Simulation summary

## monoclinic NbYO4 in P2/c
r²SCAN results
mean distance from Y to its 6 nearest neighbours: 2.333 Å

## cubic SnSr2 in Fm-3m
GGA-PBEsol results
volume: 41 Å³ per atom
experiment: SnSr2 (Pnma): volume 37.95 Å³/atom (diffraction)

## monoclinic Ga2Al2CdZnO8 in C2/m
EV93 results
electron effective mass: 0.30 electron masses

## Pb4AtI7 in Cm
rVV10 results
volume: 43 Å³ per atom

## orthorhombic Cd2Fe in Cmcm, lattice parameters set to FeZn2 values
r²SCAN results
mean distance to the nearest neighbour: 2.542 Å
mean distance from the Cd site to its 12 nearest neighbours: 2.674 Å

## orthorhombic FePt2Ir in Pmmm
r²SCAN results
remark: not the ground state; doubtful
lowest optical phonon at the zone centre (negative if imaginary): 86.17 cm⁻¹

## In3Ga2P4Sb in R3m
PET-OMAD-S (machine-learned potential) results
remark: without LO-TO splitting
highest zone-center phonon: 348 cm⁻¹

## orthorhombic AuPtRhMg in Pmmm
SCAN+rVV10 results
volume: 15 Å³ per atom

## monoclinic SnMgPAs in Cc
TASK results
hole mass (harmonic mean over directions): 0.331 m_e

## B1 BaTe
r²SCAN results
volume: 44 Å³ per atom
experiment: volume 42.62 Å³/atom (diffraction)

## tetragonal Hg4SSeTe2 in I-42m, -1.2% [110] uniaxial strain
GGA-PBEsol results
lowest optical phonon at the zone centre (negative if imaginary): 16.79 cm⁻¹

## trigonal Al5InAs4P2 in P3m1
mTASK results
electron effective mass: 0.38 electron masses

## MgCdZnSe3 in P1
r2SCAN+rVV10 results
electron effective mass: 0.15 electron masses

## tetragonal NbTiCN in I-4m2
SCAN results
volume: 10 Å³ per atom

## tetragonal GaRhNa in P4/nmm
r²SCAN results
volume: 21 Å³ per atom

## tetragonal ZnCs2SiTe4 in I-42m
GW (G₀W₀@PBE) results
calculated band gap: 2.4 eV

## rhombohedral Al5As2P3 in R3m, (0001) biaxial strain, ε = +1.5%
GGA-PBEsol results
static dielectric constant: 11

## monoclinic Al2InScN4 in C2/m
r²SCAN results
shortest distance from In to its first shell of neighbours: 2.257 Å
longest distance from In to its first shell of neighbours: 2.270 Å

## triclinic H3F2 in P1
HSE06+D3(BJ) results
calculated band gap: 10.3 eV

## La2TeSeH2 in P-6m2
r²SCAN results
electron effective mass: 0.35 electron masses

## NbAu4 in I4/m
HSE results
lowest optical phonon at the zone centre (negative if imaginary): 81.95 cm⁻¹

## cubic In2CoPd in Fm-3m
r²SCAN results
density: 9.836 g/cm³
mean distance to the nearest neighbour: 2.787 Å
lattice constant a: 6.437 Å
mean distance from the Co site to its 8 nearest neighbours: 2.787 Å

## cubic WZnBa2O6 in Fm-3m, (110) biaxial strain, ε = +1.2%
BLYP results
energy relative to the unstrained cell: 2.723 meV/atom
mean in-plane stress, positive in tension: 2.509 GPa

## SrBi2O6 in P-31m, at 3 GPa
HSE results
calculated band gap: 2.9 eV
experiment: SrBi2O6 (P-31m) at ambient pressure: optical gap 2.0 eV (diffuse reflectance)